DFT results

At the MS2 level, MoP₂ (C2/m, no. 12) shows a density of states within about 0.2 eV of the Fermi level of 0.201 states/eV per atom.
At the PBE level, Pb2TiSnO6 (P4/mmm) shows a volume of 13.2 Å³/atom.
At the PBE level, Ir₄Cr₂Ba₂Ge₃ (Cmcm, no. 63) shows a largest spin moment on one atom of 2.580 μB.
At the PW91 level, wurtzite CuCl (P63mc) (+0.5% biaxial strain in the (0001) plane) (remark: without LO-TO splitting) shows a highest zone-center phonon of 242 cm-1. Experiment gives unstrained CuCl (F-43m) a highest zone-centre phonon of 173 cm⁻¹ (single crystal, 80 K, Raman).
At the PBE+U level, Eu4CoSn12 (Im-3m) shows a magnetic moment of 1.74 μB/atom.
According to r²SCAN+D3(BJ), SnAl₂CdO₆ (P-3m1, no. 164) (biaxially strained by -0.75% in the (0001) plane) (remark: without LO-TO splitting) has a highest zone-center phonon of 939 cm-1.
At the HSE06@PBE level, ordered InTe₀.₂₅Se₀.₂₅S₀.₅ (P3m1, no. 156) shows a calculated smallest direct gap of 0.832 eV.
According to rev-vdW-DF2, AlBN₂ (Cm, no. 8) (P = 8 GPa) has a volume of 9.3 Å³/atom.
At the r2SCAN level, moissanite-6H (SiC) (relaxed from P63mc) (remark: doubtful: it includes the strain energy of another functional's geometry) shows a formation energy of -0.36 eV/atom. In experiments on it, the formation enthalpy is -65.2 kJ/mol (6H, 298 K).
At the PBEsol level, Zn₄GeS₆ (Cc, no. 9) shows a density of 4.025 g/cm³, a mean distance to the nearest neighbour of 2.275 Å, a lattice constant a of 11.64 Å, a lattice constant b of 6.787 Å, a lattice constant c of 11.63 Å and a β of the conventional cell of 109.0 °.
At the SevenNet-l3i5 (machine-learned potential) level, Zr₃Hf₂CN₄ (R-3m, no. 166) shows a lowest optical phonon at the zone centre (negative if imaginary) of 80.36 cm⁻¹.
According to PBEsol, HfSiC₂ (P6₃mc, no. 186) (+1.5% biaxial strain in (10-10), no Poisson relaxation) has a mean distance to the nearest neighbour of 1.960 Å, a shortest distance from Hf to its first shell of neighbours of 2.090 Å and a longest distance from Hf to its first shell of neighbours of 2.250 Å.
At the EAM (force field) level, AuPd (Imm2, no. 44) shows a volume of 15.8 Å³/atom.
According to PBEsol, ordered VSe₀.₅S₀.₅ (C2/m, no. 12) has a formation energy of -0.83 eV/atom.
At the PBEsol level, GaTiLa₂O₆ (R-3, no. 148) (remark: doubtful: the gap is so narrow that the bands may be crossed or inverted) shows a calculated band gap of 0.07 eV.
According to PBE, MoZnBa₂O₆ (Fm-3m, no. 225) has a lattice constant a of 8.210 Å, a density of 6.386 g/cm³, a mean distance to the nearest neighbour of 2.156 Å, a shortest distance from Mo to its first shell of neighbours of 1.942 Å and a longest distance from Mo to its first shell of neighbours of 1.942 Å. Experiment gives it a = 8.103 Å.
At the PBE level, Al₃PAs₂ (P3m1, no. 156) (keeping the Ga₃PAs₂ lattice) shows a bulk modulus of 71 GPa.
At the GFN1-xTB (tight binding) level, AlB₃N₄ (Pmm2, no. 25) (P = 1.5 GPa) (remark: doubtful: it relaxed to a cell whose proportions differ from the given one's by over 8%) shows an electron effective mass of 1.22 m_e.
At the PBE level, ordered In₀.₅Al₀.₅YN₂ (P-4m2, no. 115) shows a volume of 15.2 Å³/atom.
At the LDA level, CoNiN₂Cl₂ (Amm2, no. 38) (remark: not the ground state; doubtful: it includes the strain energy of another functional's geometry) shows a formation energy of 0.09 eV/atom.
At the PBE+D3(BJ) level, ZrCl₄ (P2/c, no. 13) (biaxially strained by +0.75% in the (010) plane) (remark: without LO-TO splitting) shows a highest zone-center phonon of 395 cm-1.
At the r2SCAN level, Ta3VN4O4 (Cm) shows a formation energy of -1.97 eV/atom.
At the r2SCAN level, Ta₂LiAgS₆ (Cmmm, no. 65) (P = 1.5 GPa) shows a volume of 19.7 Å³/atom.
At the PET-OMat-S+D3(BJ) (machine-learned potential) level, HfSe2 (P42/mnm) (remark: without LO-TO splitting) shows a highest zone-center phonon of 249 cm-1.